Computed values

Rb2HfCl6 (space group P-3m1); r2SCAN; cell volume per atom 28.9 A^3/atom
RbKNaAs (space group P6_3mc); r2SCAN0; theoretical lowest direct band-gap energy E_dir 1.508 eV
rock salt SrO (space group Fm-3m); PBEsol; K0 94 GPa [lab value: bulk modulus 91 GPa (NaCl type, mean cation polyhedral modulus, equals crystal's by symmetry)]
tetragonal BaMoO4, -1.5% biaxial strain in the (001) plane; r2SCAN; lowest zone-center optical phonon frequency (negative if imaginary) 74.17 cm^-1; relative permittivity εr (electronic contribution, averaged over directions) 3.401; directionally averaged long-wavelength refractive index 1.844; linear birefringence (e-ray index minus o-ray index) -0.006
Ra2Mg4Se5S (space group C2); HSE06; theoretical VBM–CBM gap 2.69 eV
YbNi4Cd (space group F-43m), -1% biaxial strain in the (111) plane; HISS; theoretical VBM–CBM gap 0.00 eV
NbWO4 (space group P-421m); r2SCAN; enthalpy of formation -2.41 eV/atom
CaMgLa2 (space group Fm-3m); BLYP (remark: without LO-TO splitting); highest optical phonon frequency at Γ 164 cm^-1
Na2MgSiS4 (space group I-42m); MACE-MPA-0 (machine-learned potential) (remark: without LO-TO splitting); highest optical phonon frequency at Γ 497 cm^-1
ZrSn3S4Se4 (space group P3m1); r2SCAN (remark: doubtful: it includes the strain energy of another functional's geometry); enthalpy of formation -0.72 eV/atom
AgBGeO4 (space group I-4); r2SCAN0; theoretical VBM–CBM gap 4.66 eV
BaScAl (space group P4/nmm); PBEsol (remark: without LO-TO splitting); highest optical phonon frequency at Γ 241 cm^-1
α-LiAlO2 (space group R-3m); PET-OMat-S (machine-learned potential); isotropic average of the lattice thermal conductivity tensor at 300 K 17.54 W/mK; phonon thermal conductivity perpendicular to the c-axis at 300 K 22.18 W/mK; κL,c(300 K) 8.269 W/mK; mean phonon thermal conductivity κph at 300 K, excluding phonon-isotope scattering 17.95 W/mK [lab value: LiAlO2 (P41212): thermal conductivity 13.5 W/(m K) (300 K, experimental value quoted from Ortiz et al.)]
Y2NS (space group P6_3/mmc), on the lattice of Sc2NS; PBEsol; electronic density of states near the Fermi level (within about 0.2 eV) 0.290 states/eV per atom
Cr2AlB (space group P6_3/mmc), -1.6% uniaxial strain along [11-20]; SevenNet-0 (machine-learned potential); lowest zone-center optical phonon frequency (negative if imaginary) 70.93 cm^-1
Mg2TeS (space group Pm); PBEsol; static dielectric constant κ 7.9
TlBiF4 (space group R-3m); PBEsol; theoretical VBM–CBM gap 3.80 eV
PbCdSn2Sb4 (space group I-4); PET-OMat-S (machine-learned potential) (remark: without LO-TO splitting); highest optical phonon frequency at Γ 155 cm^-1
CdS (space group C2); HSEsol; theoretical VBM–CBM gap 1.47 eV [lab value: CdS (P63mc): band gap 2.41 eV]
TlSbF6 (space group R-3m); HSE06; theoretical VBM–CBM gap 5.56 eV
LaMnSi (space group P4/nmm); HSE06 (remark: doubtful); cell volume per atom 23.1 A^3/atom
Li2ZnIn2Se4S (space group Cm); HSE12s+SOC; CBM effective mass 0.21 mₑ
Ta4FeCo (space group I422); EAM (force field); cell volume per atom 15.7 A^3/atom
Hf2Co3Al (space group R-3m); PBEsol; K0 188 GPa